Simulation summary

crystal  symmetry  lab value  method  polycrystalline longitudinal sound velocity [km/s]  polycrystalline shear wave velocity [km/s]  Debye temperature Θ_D from the average sound velocity [K]
AlN  Fm-3m  AlN (P63mc): longitudinal speed of sound = 10.72 km/s (ceramic, hot pressed, 2 um grains, 1% voids), transverse speed of sound = 6.396 km/s (single crystal, average of measured single-crystal elastic constants), Debye temperature = 1150 K (298 K)  DFT-PBE  11.54  7.285  1171
AlInGa6Sb8 (aluminum indium gallium antimonide)  F-43m  -  PET-OMat-S (machine-learned potential)  3.845  2.264  238.1
α-tin  Fd-3m  Debye temperature = 210 K (gray, calorimetric, low-temperature limit); Sn (I41/amd): transverse speed of sound = 1.67 km/s (293 K, isotropic solid); Sn (phase not stated): longitudinal speed of sound = 3.32 km/s (bulk (plate) velocity)  PET-OMAD-S (machine-learned potential)  3.424  1.805  184.0
Sc2AlInSi4O14  C2  -  DFT-PBEsol  7.912  3.853  576.9